Formula, Symmetry, Case, Method, Remark, Work function φ [eV], experiment
Bi4S3Te3, -, "As substituting for S (3-fold site) in a sheet, 1 in 6", DFT (PBE), doubtful, 5.64, -
ZrTe5, Cmcm, "sheet, 1 layer", PBE+D3(BJ), doubtful, 4.35, -
Re₃N(112̄0) surface, #187, 7.0 Å film, rev-vdW-DF2, -, 5.06, -
ordered Hf₀.₅Ti₀.₅Te₂, -, "neutral Ti vacancy in a sheet, 36-atom cell", rev-vdW-DF2, -, 5.18, -
MoPt2-type VPt2, Immm, "(010) surface, 9.6 Å film", revPBE, -, 4.64, -
rutile VO₂(100) surface, -, 6.8 Å film, PW91, -, 5.70, VO2 (P21/c): work function 4.81 eV
NiCu3, R-3m, "(11-20) surface, 6.2 Å film", r2SCAN meta-GGA, -, 4.44, -
TiW₅(010) surface, #65, 13.5 Å film, DFT (PBE), -, 4.84, -
Pd2Au, Cmcm, "(001) surface, 5.9 Å film", DFT (PBEsol), -, 5.32, -
C11b WSi₂(100) surface, -, 8.1 Å film, optB88-vdW, -, 4.91, WSi2 (I4/mmm): work function 4.62 eV
PtNiAl3, P3m1, "(11-20) surface, 8.3 Å film", DFT (PBEsol), -, 4.57, -
epsilon-AuSn₂(100) surface, -, 3.5 Å film, DFT-LDA, -, 4.54, -
WMo, Cmmm, "(010) surface, 8.9 Å film", DFT (PBEsol), -, 4.82, -
ordered Ta₀.₅Nb₀.₅Se₄(100) surface, #89, 5.9 Å film, r2SCAN meta-GGA, -, 4.45, -
MoC(101̄0) surface, #194, 5.0 Å film, rVV10, -, 4.76, MoC (phase not stated): work function 3.8 eV
ordered SnSe₀.₅Te₀.₅(112̄0) surface, #166, 6.5 Å film, DFT (PBEsol), -, 4.22, -
TiIrO₄(010) surface, #65, 6.4 Å film, DFT (PBE), -, 5.91, -
Hf₂Zr₂CN₃(112̄0) surface, #164, 6.3 Å film, DFT-LDA, -, 3.21, -
ErP, Fm-3m, "(001) surface, 5.6 Å film", DFT (PBEsol), not the ground state, 4.51, -
NiFe(112̄0) surface, #187, 6.2 Å film, r2SCAN meta-GGA, -, 4.16, -
Al(001) surface, -, 6.0 Å film, r2SCAN+D4, -, 4.48, "work function 4.41 eV (fcc, (001) face)"
VWSi₄(100) surface, #12, 11.8 Å film, DFT (PBE), -, 4.33, -
Si₃CGe₂(100) surface, #119, 5.4 Å film, DFT-LDA, doubtful: the cell's symmetry or starting geometry may have kept it from a lower structure, 5.18, -
CaMn₂PAs(112̄0) surface, #156, 3.7 Å film, DFT-LDA, -, 4.04, -
CoMn(101̄0) surface, #166, 4.2 Å film, DFT (PBEsol), doubtful, 4.97, -
NbWS2Se2, Cm, "sheet, 2 layers", PBE+D3(BJ), doubtful, 5.80, -
Au4Ag, R-3m, "(10-11) surface, 5.0 Å film", PBE+D4, -, 5.25, -
Au(110) surface, -, 17.3 Å film, DFT (PBEsol), -, 5.11, "work function 5.37 eV (fcc, (110) face)"
AgIn(100) surface, #12, 14.3 Å film, optB88-vdW, "doubtful: the cells may differ in a second way, such as a distortion that only some of them made, so their differences needn't come from the stated change", 4.28, -
orthorhombic PtSi(001) surface, -, 5.9 Å film, DFT (PBE), -, 4.67, PtSi (Pnma): work function 5.4 eV (approximate mid-value of reported values)
TiTaGe₂(010) surface, #38, 7.5 Å film, DFT (PBEsol), -, 3.79, -
γ-Nb4N3, I4/mmm, "(100) surface, 8.7 Å film", DFT (PBEsol), -, 3.21, -